DFT results

When Ti2Hf5C7 (R3m) is calculated with GGA-PBEsol, the calculated direct band gap is 0.623 eV.
When cubic Cs<sub>2</sub>HfBr<sub>6</sub> is calculated with HSE06 hybrid DFT, the calculated direct band gap is 4.519 eV.
In the lab, CdF2 (Fm-3m) shows a smallest direct gap of 8.4 eV. We ran HSE06+D3(BJ) on fluorite CdF<sub>2</sub> (Fm-3m) and found that its calculated direct band gap is 5.693 eV.
When CaC2-type BaO<sub>2</sub> (-1.5% uniaxial deformation along [110]) is calculated with TASK, the calculated direct band gap is 3.756 eV.
We ran HSE06 hybrid DFT on rhombohedral Pb1 Se2 Te3 Zn4 (R3m) and found that its calculated direct band gap is 1.382 eV.
We ran optB88-vdW on rhombohedral In1 S1 Te1 Y1 (R3m) and found that its calculated direct band gap is 1.848 eV.
When unstrained MgSe (zinc blende, F-43m) is measured, the band gap is 4.05 eV (300 K). When wurtzite MgSe (P6<sub>3</sub>mc) (+2% (0001) biaxial strain) is calculated with evGW0@PBEsol, the calculated direct band gap is 4.106 eV.
When rhombohedral magnesium hafnium nitride MgHfN<sub>2</sub> (R-3m) is calculated with HSE06 hybrid DFT, the calculated direct band gap is 3.497 eV.